formula & system & method & remark & highest optical phonon frequency at Γ [cm⁻¹] & measured \\
\hline
rutile SnO$_{2}$ & +3% uniaxial strain along [001] & MS2 & without LO-TO splitting & 754 & unstrained SnO2 (rutile, P42/mnm): highest zone-centre phonon 779.2 cm⁻¹ (powder, Raman) \\